First-principles data

TaLa₃S₇ in Cmcm, #63, +1% biaxial strain parallel to (001)
functional: M06-2X
theoretical smallest direct gap: 4.467 eV

beta-Y2NCl3 in C2/m, +2.4% uniaxial strain along [010]
functional: DFT (LDA)
theoretical smallest direct gap: 2.552 eV

Ga5Al3P8 in Amm2
functional: SOGGA
theoretical smallest direct gap: 1.384 eV

Mo₃Se₄Te₂ in P3m1, #156, pressurized to 2 GPa
functional: TASK
theoretical smallest direct gap: 0.800 eV

BaSF in C2/m, #12
functional: DD-RSH-CAM
theoretical smallest direct gap: 4.828 eV
experimental value: band gap 2.7 eV (optical reflectance)

CdBr₃ in C2, #5
functional: DFT (r2SCAN)
remark: doubtful: it relaxed to a cell whose proportions differ from the given one's by over 8%
theoretical smallest direct gap: 2.583 eV

GeBiSbS4, sheet
functional: DFT-PBEsol
theoretical smallest direct gap: 0.693 eV

BiAu₂Ba₄P in Pmmm, #47
functional: DFT-PBEsol
remark: doubtful: the gap is so narrow that the bands may be crossed or inverted
theoretical smallest direct gap: 0.492 eV

MgPb₂Si₂O₇ in P4̄2₁m, #113, at the lattice parameters of Ca₂MgSi₂O₇
functional: TM
theoretical smallest direct gap: 2.679 eV

HgAu₂SiS₃Te in Cm, #8
functional: hybrid DFT (HSE06)
theoretical smallest direct gap: 0.991 eV

PbCd₃Te₄ in P4̄3m, #215
functional: EV93
theoretical smallest direct gap: 1.793 eV

Ga₂Se₂Te in I4₁md, #109, under biaxial strain of +1% in the (100) plane, other dimensions fixed
functional: hybrid DFT (HSE06)
theoretical smallest direct gap: 2.584 eV
hole mass (harmonic mean over directions): 0.518 m_e
energy relative to the unstrained cell: 0.784 meV/atom
mean in-plane stress, positive in tension: 0.552 GPa